BeGa2Te4 (I-4) / r2SCAN+rVV10 / atomic volume 28.3 Å³/atom
manganese dichloride (#2) / r2SCAN+U+rVV10 / maximum atomic magnetic moment μ_max 4.50 μB / magnetisation μ0M 0.58 T / energy advantage of parallel spin alignment over the best alternative arrangement -16 meV per magnetic atom
orthorhombic barium vanadium sulfide (#36) / PBE / atomic volume 22.3 Å³/atom; vs measured: volume 21.73 Å³/atom (diffraction)
thorium monotelluride (#221) / r2SCAN / modulus of rigidity (G) 54.4 GPa / Young's modulus 135 GPa